Computed values

Compound, Symmetry, Case, observed, Functional, Remark, Result
Ba2FeNbO6, P4/mmm, +1.2% uniaxial strain along [001], -, r2SCAN meta-GGA, not the ground state, electronic density of states near the Fermi level (within about 0.2 eV) 0.151 states/eV per atom; spin polarization ratio near the Fermi energy -56.92 %; largest atomic spin magnetic moment 3.791 Bohr magnetons; E_strain 0.940 meV/atom; uniaxial stress σ (positive in tension) 1.860 GPa
HfTaNbC3, P3m1, on the lattice of VTaNbC3, -, MS2, -, electronic density of states near the Fermi level (within about 0.2 eV) 0.242 states/eV per atom
In2CTe, "R3m, no. 160", -, -, DFT (PBEsol), -, electronic density of states near the Fermi level (within about 0.2 eV) 0.018 states/eV per atom
W4Ag, I4/mmm, -, -, DFT (PBEsol), -, electronic density of states near the Fermi level (within about 0.2 eV) 0.919 states/eV per atom
PbCdSe2, "P-6m2, no. 187", on the lattice of PbZnSe2, -, rev-vdW-DF2, -, electronic density of states near the Fermi level (within about 0.2 eV) 0.405 states/eV per atom
2H-elemental silver, -, -1% uniaxial strain along [0001], -, DFT-LDA, -, electronic density of states near the Fermi level (within about 0.2 eV) 0.283 states/eV per atom; E_strain 0.656 meV/atom; uniaxial stress σ (positive in tension) -1.373 GPa
NbMoTe4, -, sheet, -, DFT (PBEsol), -, electronic density of states near the Fermi level (within about 0.2 eV) 0.350 states/eV per atom
ordered Ti0.5Hf0.5Se2, "P-6m2, no. 187", on the lattice of TiReSe4, -, r2SCAN meta-GGA, -, electronic density of states near the Fermi level (within about 0.2 eV) 0.166 states/eV per atom
MgPbBi2, P4/mmm, -, -, PW91, -, electronic density of states near the Fermi level (within about 0.2 eV) 0.496 states/eV per atom; mean Fermi speed 9.424 10⁵ m/s
L10 NiZn, -, -, -, r2SCAN meta-GGA, -, electronic density of states near the Fermi level (within about 0.2 eV) 0.301 states/eV per atom; mean Fermi speed 7.275 10⁵ m/s
Nb2CSi, "R-3m, no. 166", -, -, optB86b-vdW, -, electronic density of states near the Fermi level (within about 0.2 eV) 0.682 states/eV per atom; mean Fermi speed 4.655 10⁵ m/s
CuO (copper(II) oxide), "P42/mmc, no. 131", -, "CuO (C2/c): shear modulus 47 GPa (polycrystal, measured elastic data extrapolated to full density), Young's modulus 125 GPa (polycrystal, measured elastic data extrapolated to full density)", PBE+D3(BJ), -, electronic density of states near the Fermi level (within about 0.2 eV) 0.564 states/eV per atom; mean Fermi speed 2.920 10⁵ m/s; Voigt–Reuss–Hill shear modulus 21.63 GPa; Young's modulus (Voigt–Reuss–Hill average) 61.97 GPa; C11 211.3 GPa; C12 79.31 GPa
Co4HfZrSi4, "P4/mmm, no. 123", -, -, DFT (PBEsol), -, electronic density of states near the Fermi level (within about 0.2 eV) 0.514 states/eV per atom
Ba2BiNbO6, P4/mmm, at 2.5 GPa, -, r2SCAN+D3(BJ)-ATM, -, electronic density of states near the Fermi level (within about 0.2 eV) 0.125 states/eV per atom
AsTaS4, "Cmmm, no. 65", -, -, LAK, -, electronic density of states near the Fermi level (within about 0.2 eV) 0.188 states/eV per atom
purple plague (AuAl2), "Fm-3m, no. 225", on the lattice of AuGa2, -, DFT (PBE), -, electronic density of states near the Fermi level (within about 0.2 eV) 0.308 states/eV per atom; mean Fermi speed 10.95 10⁵ m/s; Voigt–Reuss–Hill shear modulus 36.36 GPa; Young's modulus (Voigt–Reuss–Hill average) 93.31 GPa; C11 105.1 GPa; C12 55.07 GPa
InCd3, "Pm-3m, no. 221", -, -, DFT (PBE), -, electronic density of states near the Fermi level (within about 0.2 eV) 0.381 states/eV per atom; mean Fermi speed 13.60 10⁵ m/s; Voigt–Reuss–Hill shear modulus 4.64 GPa; Young's modulus (Voigt–Reuss–Hill average) 13.41 GPa; C11 57.22 GPa; C12 30.84 GPa
Li2PtGa, "F-43m, no. 216", -, -, MS2, -, electronic density of states near the Fermi level (within about 0.2 eV) 0.334 states/eV per atom; mean Fermi speed 8.799 10⁵ m/s
Pb2CGe, "P3m1, no. 156", -, -, PBE+D3(BJ), -, electronic density of states near the Fermi level (within about 0.2 eV) 0.327 states/eV per atom
GaInB2N4, "P3m1, no. 156", -, -, r2SCAN+rVV10, -, electronic density of states near the Fermi level (within about 0.2 eV) 0.553 states/eV per atom
Mo, Im-3m, -, -, LAK, -, electronic density of states near the Fermi level (within about 0.2 eV) 0.537 states/eV per atom; mean Fermi speed 8.239 10⁵ m/s
PtZnSi, "F-43m, no. 216", -, -, SCAN, -, electronic density of states near the Fermi level (within about 0.2 eV) 0.371 states/eV per atom; mean Fermi speed 10.51 10⁵ m/s
EuIn2As2, "P63/mmc, no. 194", -, -, r2SCAN meta-GGA, doubtful, electronic density of states near the Fermi level (within about 0.2 eV) 0.070 states/eV per atom; spin polarization ratio near the Fermi energy 92.27 %
Ag4CuAuIn2, Pmm2, -, -, vdW-DF-C09, -, electronic density of states near the Fermi level (within about 0.2 eV) 0.305 states/eV per atom
anti-CdI2-type ditantalum carbide, -, -1% biaxial strain in the (0001) plane, -, LAK, -, electronic density of states near the Fermi level (within about 0.2 eV) 0.206 states/eV per atom; mean Fermi speed 5.421 10⁵ m/s
Si4C3Ge, "P3m1, no. 156", -, -, DFT-LDA, -, electronic density of states near the Fermi level (within about 0.2 eV) 0.230 states/eV per atom
LaRhGe3, "I4mm, no. 107", +1.2% biaxial strain in the (110) plane, -, DFT (PBEsol), -, electronic density of states near the Fermi level (within about 0.2 eV) 0.323 states/eV per atom; E_strain 3.184 meV/atom; ⟨σ∥⟩ (tension positive) 2.186 GPa
MoHfCN, "R3m, no. 160", on the lattice of TiHfCN, -, MS2, -, electronic density of states near the Fermi level (within about 0.2 eV) 0.356 states/eV per atom; mean Fermi speed 5.494 10⁵ m/s
In3GaAsBi3, "Pmm2, no. 25", on the lattice of In3GaAsSb3, -, SCAN, doubtful, electronic density of states near the Fermi level (within about 0.2 eV) 0.088 states/eV per atom
LaAlPb, "I41md, no. 109", -, -, optB88-vdW, -, electronic density of states near the Fermi level (within about 0.2 eV) 0.492 states/eV per atom
NbSi2CGe2, P3m1, -, -, DFT (PBE), -, electronic density of states near the Fermi level (within about 0.2 eV) 0.392 states/eV per atom
Ga2NAs, "P3m1, no. 156", on the lattice of Ga2NP, -, DFT (PBEsol), -, electronic density of states near the Fermi level (within about 0.2 eV) 0.095 states/eV per atom; Voigt–Reuss–Hill shear modulus 49.18 GPa; Young's modulus (Voigt–Reuss–Hill average) 131.2 GPa; C11 192.7 GPa; C12 89.49 GPa; C13 93.45 GPa